In the lab, unstrained ZnTe (F-43m) shows a volume of 28.08 Å³/atom (diffraction). We ran DFT (LDA) on zinc telluride (ZnTe) (+1.2% axial strain in the [001] direction) and found that its volume is 26.7 A^3/atom. When Al2NP (P3m1, #156) (at 7.5 GPa) is calculated with DFT-PBEsol, the lowest zone-centre optic mode frequency (negative when imaginary) is 139.3 cm-1. When BeTe (F-43m) is measured, the highest zone-centre phonon is 461 cm⁻¹ (film, Raman scattering). When wurtzite beryllium telluride is calculated with DFT-HSE06 (remark: without LO-TO splitting), the highest phonon wavenumber at q = 0 (without LO–TO splitting) is 514 cm-1. When ordered Ga0.8Al0.2P0.4As0.6 (R3m, #160) ((0001) biaxial strain, ε = +1.5%) is calculated with DFT-r2SCAN, the E(ε) − E(0) is 5.484 meV atom⁻¹ and the mean in-plane stress σ∥ (positive = tensile) is 2.622 GPa. We ran HSE12s+SOC on V4C2AsSe (P-6m2) and found that its mean density of states in a window of roughly ±0.2 eV centred on EF is 0.448 states/eV per atom. When the Zr-V-Ag compound ZrVAg (P4/nmm, #129) is calculated with PET-OMAD-S (machine-learned potential), the modulus of rigidity (Hill average) is 20.70 GPa, the Hill Young's modulus EH is 58.60 GPa, the C11 is 155.1 GPa, the C12 is 81.78 GPa, the C13 is 110.8 GPa and the C33 is 125.6 GPa. When lithium strontium silver oxide (LiSr2AgO4) (P4/mmm, #123) (-1.5% axial strain in the [001] direction) is calculated with DFT-r2SCAN (remark: without LO-TO splitting), the highest phonon wavenumber at q = 0 (without LO–TO splitting) is 580 cm-1. When Ag2CaGeS4 (I222, #23) (+0.75% axial strain in the [100] direction) is calculated with MS0, the theoretical lowest direct band-gap energy E_dir is 1.080 eV. When francium gold chloride (Fr2AuCl5) (P4/mmm, #123) is calculated with DFT-PBEsol, the mean density of states in a window of roughly ±0.2 eV centred on EF is 0.439 states/eV per atom, the modulus of rigidity (Hill average) is 6.92 GPa, the Hill Young's modulus EH is 17.44 GPa, the C11 is 22.26 GPa, the C12 is 2.94 GPa and the C13 is 7.57 GPa. We ran DFT (LDA) on AgO3Se (P21/m, #11) ((001) biaxial strain, ε = +4.5%) and found that its theoretical lowest direct band-gap energy E_dir is 0.787 eV. When silver tin fluoride (Ag3SnF7) (Cm, #8) is calculated with DFT-PBEsol (remark: without LO-TO splitting), the highest phonon wavenumber at q = 0 (without LO–TO splitting) is 506 cm-1. When ordered AlSb0.75As0.25 (R-3m, #166) (at 1.5 GPa) is calculated with DFT-HSE06, the volume is 21.4 A^3/atom. We ran PET-OMat-S (machine-learned potential) on the Mg-La-Sc compound Mg6LaSc (P4/mmm, #123) and found that its formation energy per atom is -0.07 eV per atom. When tungsten trioxide (WO3) (P-421m, #113) ((100) biaxial strain, ε = -1.5%) is calculated with DFT-r2SCAN (remark: without LO-TO splitting), the highest phonon wavenumber at q = 0 (without LO–TO splitting) is 1048 cm-1. When CeIN (P4/nmm, #129) is calculated with r²SCAN+D3(BJ), the volume is 24.5 A^3/atom. When Ag2AuIn (P4/mmm) is calculated with MACE-MPA-0 (machine-learned potential), the C44 is 20.98 GPa and the Poisson's ratio (Hill) is 0.396. We ran DFT (LDA) on Ti3Rh (Cmcm) and found that its mean density of states in a window of roughly ±0.2 eV centred on EF is 1.041 states/eV per atom. When AsIn3P2 (P63mc, #186) is calculated with PET-MAD-S 1.6+D3(BJ) (machine-learned potential), the formation energy per atom is -0.35 eV per atom. We ran r²SCAN+D3(BJ)-ATM+SOC on Bi3Sc6Se2Te (C2/m, #12) and found that its formation energy per atom is -1.24 eV per atom. When niobium lead silicide (Nb10PbSi) (C2/m, #12) is calculated with DFT-r2SCAN, the lowest zone-centre optic mode frequency (negative when imaginary) is 56.38 cm-1. We ran DD-r²SCANH+SOC on niobium cobalt germanide (NbCoGe) (F-43m, #216) and found that its theoretical band gap is 1.53 eV. We ran DFT-r2SCAN on magnesium tungsten sulfide (MgWS4) (P2/c, #13) (-4.5% (100) biaxial strain, out-of-plane dimension fixed) (remark: doubtful: the gap is so narrow that the bands may be crossed or inverted) and found that its theoretical band gap is 0.07 eV. When silver cyanide (AgCN) (R3m, #160) is calculated with HSE06+D3, the theoretical lowest direct band-gap energy E_dir is 5.221 eV. When Mg2NbPd3 (P4/mmm) is calculated with DFT-HSE06, the theoretical band gap is 0.00 eV.